We ran DFT-PBEsol on wurtzite zinc selenide (space group P6₃mc, hexagonal) (remark: without LO-TO splitting) and found that its top zone-centre optical mode is 215 cm-1. As measured, ZnSe (zincblende, F-43m) has a highest zone-centre phonon of 207 cm⁻¹ (Raman scattering).
When rhombohedral TiMoC (space group R3m, rhombohedral) is calculated with MACE-MPA-0 (machine-learned potential) (remark: without LO-TO splitting), the top zone-centre optical mode is 502 cm-1.
We ran DFT (r2SCAN) on δ-TiCu (+1.2% strain applied along the [100] axis) (remark: without LO-TO splitting) and found that its top zone-centre optical mode is 241 cm-1.
We ran SevenNet-l3i5 (machine-learned potential) on LaCrO3 (space group Pnma) (remark: not the ground state; without LO-TO splitting) and found that its top zone-centre optical mode is 701 cm-1.
When monoclinic RuPdPt₂Ge₄ (space group Pm, monoclinic) is calculated with SevenNet-0 (machine-learned potential) (remark: without LO-TO splitting), the top zone-centre optical mode is 205 cm-1.
We ran MACE-MPA-0 (machine-learned potential) on orthorhombic Ga₃AlP₂Sb₂ (space group Amm2, orthorhombic) (remark: without LO-TO splitting) and found that its top zone-centre optical mode is 382 cm-1.
We ran rev-vdW-DF2 on orthorhombic PbSe (lead selenide) (space group Cmcm, orthorhombic) (uniaxial strain ∥ [100]: +2.4%, transverse dimensions constant) (remark: without LO-TO splitting) and found that its top zone-centre optical mode is 138 cm-1.
When BiSb (space group R3m) is calculated with PW91 (remark: without LO-TO splitting), the top zone-centre optical mode is 124 cm-1.
We ran CHGNet 0.3.0 (machine-learned potential) on cubic HfGe (space group F-43m, cubic) (remark: without LO-TO splitting) and found that its top zone-centre optical mode is 147 cm-1.
We ran EAM (force field) on L12-ordered Au₃Cu ((001) in-plane biaxial strain of +0.5%) (remark: without LO-TO splitting) and found that its top zone-centre optical mode is 155 cm-1.
When trigonal Ga₄Al₂P₃As₃ (space group P3m1, trigonal) is calculated with DFT-PBE (remark: without LO-TO splitting), the top zone-centre optical mode is 427 cm-1.
We ran DFT (LDA) on trigonal ZrTiS₄ (space group P-3m1, trigonal) (remark: without LO-TO splitting) and found that its top zone-centre optical mode is 370 cm-1.
When triclinic RbBH₈O₇ (space group P-1, triclinic) is calculated with MACE-MPA-0+D3(BJ) (machine-learned potential) (remark: without LO-TO splitting), the top zone-centre optical mode is 3533 cm-1.
When AsTaS4 (space group Cmmm) is calculated with DFT-PBE (remark: without LO-TO splitting), the top zone-centre optical mode is 384 cm-1.
We ran PBE+D3(BJ) on hexagonal SnMoS₄ (space group P-6m2, hexagonal) (remark: without LO-TO splitting) and found that its top zone-centre optical mode is 426 cm-1.
When a sheet of MoWS4 (+3% biaxial strain in its plane) is calculated with GFN1-xTB (tight binding) (remark: without LO-TO splitting), the top zone-centre optical mode is 413 cm-1.
We ran PET-OMat-S (machine-learned potential) on orthorhombic SnWO₅ (space group Pmn2₁, orthorhombic) (remark: doubtful; without LO-TO splitting) and found that its top zone-centre optical mode is 929 cm-1.
When L12 NbRu₃ ((001) in-plane biaxial strain of -0.8%) is calculated with PBE+D3(BJ) (remark: without LO-TO splitting), the top zone-centre optical mode is 219 cm-1.
We ran MACE-MPA-0 (machine-learned potential) on GaBNP (space group P3m1) (at 15 GPa) (remark: without LO-TO splitting) and found that its top zone-centre optical mode is 657 cm-1.
When a 2D sheet of CdCl₂ (cadmium chloride) is calculated with DFT-PBEsol (remark: without LO-TO splitting), the top zone-centre optical mode is 233 cm-1.
We ran SevenNet-l3i5 (machine-learned potential) on tetragonal CaSnZr₂Se₆ (space group P4/mmm, tetragonal) (remark: without LO-TO splitting) and found that its top zone-centre optical mode is 244 cm-1.
We ran PBE+D3(BJ) on hexagonal WMoS₂Se₂ (space group P-6m2, hexagonal) ((0001) in-plane biaxial strain of -1%) (remark: without LO-TO splitting) and found that its top zone-centre optical mode is 429 cm-1.
When monoclinic Zn₃In₂Si₃N₈ (space group Pm, monoclinic) is calculated with PET-OMAD-S (machine-learned potential) (remark: without LO-TO splitting), the top zone-centre optical mode is 902 cm-1.
When CoRuSi2 (space group P4mm) is calculated with PET-OMat-S (machine-learned potential) (remark: without LO-TO splitting), the top zone-centre optical mode is 409 cm-1.
When tetragonal NiPd₂Zn (space group P4/mmm, tetragonal) is calculated with revPBE (remark: without LO-TO splitting), the top zone-centre optical mode is 219 cm-1.
We ran GFN1-xTB (tight binding) on zinc-blende SiGe (space group F-43m, cubic) (remark: without LO-TO splitting) and found that its top zone-centre optical mode is 332 cm-1. In the lab, Si0.5Ge0.5 (diamond-type random alloy, Fd-3m) shows a highest zone-centre phonon of 490 cm⁻¹ (film, 300 K, Raman scattering).
When orthorhombic SiPBr (space group Ima2, orthorhombic) is calculated with PBE+D3(BJ) (remark: without LO-TO splitting), the top zone-centre optical mode is 598 cm-1.
We ran DFT-PBEsol on monoclinic InAl₃N₄ (space group Cm, monoclinic) (remark: without LO-TO splitting) and found that its top zone-centre optical mode is 728 cm-1.
When CuPb3Se2Te2 (space group Pm) is calculated with SevenNet-0 (machine-learned potential) (remark: without LO-TO splitting), the top zone-centre optical mode is 173 cm-1.
We ran DFT (r2SCAN) on InC (space group P63/mmc) (remark: without LO-TO splitting) and found that its top zone-centre optical mode is 477 cm-1.
When tetragonal Ba₂HfZrO₆ (space group P4/mmm, tetragonal) is calculated with MACE-MPA-0 (machine-learned potential) (remark: without LO-TO splitting), the top zone-centre optical mode is 724 cm-1.
We ran SevenNet-0 (machine-learned potential) on Tl2RbBiI6 (space group Fm-3m) (remark: without LO-TO splitting) and found that its top zone-centre optical mode is 127 cm-1.